Within DFT-PBEsol, C15 MgCu2 is found to have an elastic constant C33 of 150 GPa, an elastic constant C44 of 51.5 GPa and an elastic constant C66 of 51.5 GPa. Experiment gives MgCu2 (Fd-3m) a C44 of 42.3 GPa.
rhombohedral GeTe was studied in RPBE, where its elastic constant C33 equals 20.5 GPa, its elastic constant C44 equals 16.9 GPa and its elastic constant C66 equals 28.6 GPa.
LiYF4 (I41/a) was studied in BEEF-vdW, where its elastic constant C33 equals 145 GPa, its elastic constant C44 equals 37.5 GPa and its elastic constant C66 equals 26.9 GPa. Measurements on it find a C33 of 156 GPa (single crystal), a C44 of 40.6 GPa (ultrasonic) and a C66 of 17.7 GPa (single crystal).
Within vdW-DF2, body-centered cubic Li is found to have an elastic constant C33 of 15.5 GPa.